Computed values

Li$_{2}$KP in Pmmn, orthorhombic was studied in G0W0 with the Wannier-Mott model (from r²SCAN), where its lowest direct exciton energy (G0W0+BSE) equals 2.10 eV.
Bi$_{2}$Mn$_{3}$ in Ibam, orthorhombic was studied in GGA-PBE, where its anisotropy field B$_{a}$ (SCF, GGA-PBE) equals 16.3 T, its self-consistent PBE magnetic hardness parameter κ equals 4.05, its upper limit of (BH)_max (PBE, self-consistent) equals 49 kJ/m³ and its PBE magnetic polarization μ_0M equals 0.50 T.
Within GGA-PBE, Fe$_{2}$MnP$_{2}$ in I4/mmm, tetragonal is found to have a ΔE$_{f}$ of -0.41 eV per atom.
Within r²SCAN, RhLaP in I4$_{1}$md, tetragonal is found to have a mass density of 7.35 g/cm3, a decomposition energy (negative if stable) of -20 meV atom⁻¹, a cohesive energy per atom of 5.65 eV per atom and a D(E$_{F}$) of 0.49 per eV per atom.
Within r²SCANh, K3Mg4Se4Br3 in Pmc21 is found to have a calculated band-gap energy of 3.98 eV.
PdTl2 in I4/mcm was studied in r²SCAN, where its mean atomic volume equals 22.5 Å³/atom. Experiment gives it a volume of 21.58 Å³/atom (diffraction).
Within r²SCAN, V$_{2}$CuNaO$_{6}$ in I222, orthorhombic is found to have a total magnetic moment per atom of 0.00 μ_B/atom.
Within r²SCAN+rVV10, OsTiS$_{2}$I$_{2}$ in Imm2, orthorhombic is found to have a total magnetic moment per atom of 0.00 μ_B/atom.
La$_{4}$Ba$_{3}$O$_{9}$ in R3, rhombohedral was studied in HSE, where its calculated direct band gap equals 4.38 eV.
Within r²SCAN, Fe$_{2}$BaN$_{2}$ in I4/mmm, tetragonal is found to have a mean atomic volume of 13.8 Å³/atom.
Rh$_{2}$LiSbO$_{6}$ in P312, trigonal was studied in GGA-PBE, where its mean atomic volume equals 13.0 Å³/atom.
Within r²SCAN, ScPt2Ge in P63/mmc is found to have a shear modulus of elasticity of 65.5 GPa and an E of 174 GPa.
LiB in P63/mmc was studied in r²SCAN+rVV10, where its mass density equals 1.37 g/cm3, its decomposition energy (negative if stable) equals 24 meV atom⁻¹, its cohesive energy per atom equals 4.17 eV per atom and its D(E$_{F}$) equals 0.17 per eV per atom.
SmVO4 in P6222 (temperature: 1200) was studied in PET-OMat corrected by r²SCAN, by classical dynamics at 300 K, where its coefficient of linear thermal expansion (CLTE) at 300 K from MD simulations using a DFT-corrected machine-learning potential equals -14.1 ppm/°C.
Within r²SCAN, scheelite-type lead tungstate is found to have a calculated direct band gap of 3.78 eV. Measurements on it find an optical gap of 3.8 eV (Urbach fit of room-temperature absorption edge).
Within r²SCAN, ScZnAl in Cmcm is found to have a mass density of 4.42 g/cm3, a cohesive energy per atom of 3.50 eV per atom and a D(E$_{F}$) of 0.64 per eV per atom.